At the r2SCAN+U level, Sr2Fe2O5 [P4/mmm] shows a computed least direct gap of 1.86 eV. As measured, Sr2Fe2O5 (Ima2) has a band gap of 2.0 eV (film, optical transmission edge).
At the DFT-r2SCAN level, Be6Cr2Sc [R-3m, #166] shows a density of 3.47 g/cm³, an energy above competing phases of 77 meV/atom, a cohesive energy of 3.91 eV/atom and a states at Fermi level of 0.09 per eV per atom.
At the DFT-HSE06 level, AlLaN2 [I-42d, #122] shows a computed least direct gap of 3.39 eV.
According to r2SCAN+rVV10, Ge3O4F4 [P2_1/c, #14] has a bulk modulus of 79 GPa.